First-principles data

1. BaMgAsBr in #129: PBEsol (remark: without LO-TO splitting) highest zone-center phonon frequency 267 cm-1
2. InAl₃PAs₃ in #156: PBEsol (remark: without LO-TO splitting) highest zone-center phonon frequency 385 cm-1
3. wolframite-type NiMoO4 in P2/c, +1.2% uniaxial strain along [100]: HSE06 (remark: not the ground state; without LO-TO splitting) highest zone-center phonon frequency 894 cm-1; vs measured: unstrained NiMoO4 (P2/c): highest zone-centre phonon 852 cm⁻¹ (polycrystal, 295 K, Raman spectroscopy)
4. TlAuI₂ in #12, -0.5% [001] uniaxial strain: r2SCAN (remark: without LO-TO splitting) highest zone-center phonon frequency 198 cm-1